First-principles data

PBE+D3 predicts that CGeSi2 (space group Pmn21) has a N(E) within ~0.2 eV of E_F of 0.129 states/eV per atom.
In the lab, unstrained Ti (P63/mmc) shows a volume of 17.66 Å³/atom (diffraction). GGA-PBEsol gives alpha-Ti (space group P63/mmc) (+1.6% biaxial strain in the (0001) plane) a volume per atom of 17 Å^3/atom.
PET-OMat-S (machine-learned potential) predicts that EuSe4SiZn (space group Ama2) has a bulk modulus B_0 of 31 GPa.
PBE+rVV10L predicts that h-BN (space group P63/mmc) (remark: doubtful) has a harmonic mean of the directional hole effective masses of 0.933 m₀.